Computed values

[GFN1-xTB (tight binding)] monoclinic C1 Hf1 N5 Ti5 in Cm, +1% axial strain in the [100] direction: atomic volume = 9.5 A^3/atom
[PBEsol] tetragonal In4 S1 in P-421c: lattice constant a = 6.126 Å, density ρ = 6.693 g cm⁻³, average nearest-neighbor distance ⟨dNN⟩ = 2.873 Å
[PBE] Pt1 S2 Se2 V1, nanosheet: work function Φ = 5.32 eV
[HSE06@PBE] GaAlSb2 in R3m: calculated direct band gap = 0.633 eV
[PBE] tetragonal Mn1 O6 Sn1 Sr2 in P4/mmm (remark: not the ground state): formation enthalpy = -2.19 eV/atom
[SCAN] AuGaBi2 in P3m1: electronic DOS in a window of about ±0.2 eV centered on the Fermi energy = 0.482 states/eV per atom
[PBE+D3(BJ)] β-BiI in C2/m, +1% uniaxial strain along [100]: atomic volume = 39.8 A^3/atom [measured: unstrained BiI (C2/m): volume = 39.78 Å³/atom (diffraction)]
[PBE] monoclinic Cu3 Ni2 in C2/m, under biaxial strain of +1% in the (001) plane: lattice constant a = 8.046 Å, unit cell dimension b = 3.631 Å, c = 5.673 Å, density ρ = 8.811 g cm⁻³, average nearest-neighbor distance ⟨dNN⟩ = 2.509 Å, shortest Cu–X distance (X in the first shell) = 2.506 Å
[r²SCAN] cubic O1 S1 Zr1 in F-43m (remark: without LO-TO splitting): highest optical phonon frequency at Γ = 376 cm⁻¹
[PBE] trigonal Ge7 Sn1 in P3m1, under biaxial strain of -1.5% in the (0001) plane: total energy per atom referenced to zero strain = 5.115 meV per atom, average in-plane stress (tensile positive) = -2.145 GPa
[PET-OMat-S (machine-learned potential)] orthorhombic Al3 As2 P1 in Imm2, in the Ga3PAs2 lattice: bulk elastic modulus = 69 GPa
[rigid-ion Morse (force field)] orthorhombic O8 Si2 Sn1 Ti1 in Imm2: total energy with respect to the Immm-ordered phase = 18.54 meV per atom
[MACE-MPA-0 (machine-learned potential)] rhombohedral Mg3 O8 Si2 Zn1 in R-3m: bulk elastic modulus = 165 GPa
[PBEsol] orthorhombic Al1 As1 In1 P1 in Pmn21, in the InGaAsP lattice (remark: without LO-TO splitting): highest optical phonon frequency at Γ = 417 cm⁻¹
[LDA] trigonal Se2 Zr1 in P-3m1, +1% axial strain in the [1-100] direction: calculated E_gap = 0.00 eV [measured: unstrained Se2 Zr1 (1T, P-3m1): band gap = 1.1 eV]
[HSE06@PBE] Hf1 S2, nanosheet, both in-plane lattice constants changed by +3%: conduction band minimum below the vacuum level = 4.54 eV
[PBEsol] CrFeO3 in R3c: magnetic moment = 0.00 μ_B/atom
[rev-vdW-DF2] monoclinic Ge3 Se4 Sn1 in Pm, +1.5% axial strain in the [010] direction: atomic volume = 24.6 A^3/atom
[GFN1-xTB (tight binding)] orthorhombic C1 Ge8 Si1 in Imm2, under +1.12% shear between [100] and [010]: electronic DOS in a window of about ±0.2 eV centered on the Fermi energy = 0.057 states/eV per atom, total energy per atom referenced to zero strain = 0.260 meV per atom, shear component of the stress tensor = 0.344 GPa
[WC] L12 Pd3Sn in Pm-3m: calculated E_gap = 0.00 eV
[rSCAN] cubic Al3 N4 Y1 in Pm-3m: calculated E_gap = 2.16 eV
[HSE06@PBE] orthorhombic Ge2 S1 Se1 in Pmn21, -1.5% axial strain in the [100] direction: calculated E_gap = 1.32 eV [measured: unstrained Ge2 S1 Se1 (alloy, Pnma): band gap = 1.28 eV (optical absorption)]
[PBEsol] cubic Ni1 Ta2 in Fm-3m, -1.6% axial strain in the [001] direction: electronic DOS in a window of about ±0.2 eV centered on the Fermi energy = 1.205 states/eV per atom, total energy per atom referenced to zero strain = 1.997 meV per atom, uniaxial tensile stress (negative in compression) = -2.559 GPa
[LDA+U] alpha-TiNBr in Pmmn (remark: doubtful): electron band mass = 0.42 mₑ